First-principles data

r2SCAN+rVV10 predicts that the Ta2C (0001)/YPtSb (110) interface (remark: this method failed a lab check: work of separation) has a work of separation per unit area of 3.32 J/m^2.

r2SCAN+rVV10 gives Fm-3m Rh(100) on P-1 HfZrO4(001) [baddeleyite (001)] (remark: this method failed a lab check: work of separation) a work of separation per unit area of 1.92 J/m^2.

r2SCAN gives perovskite NaWO3 a volume per atom of 11.7 A^3/atom. In experiments on it, the volume is 11.41 Å³/atom (diffraction).

r2SCAN+rVV10 predicts that the La2Zr2O7 (110)/HgCdTe2 (112) [zincblende (110)] interface has a work of separation per unit area of 0.384 J/m^2, a minimum distance across the interface d_min of 2.14 Å and an interface dipole Δ of -0.479 eV.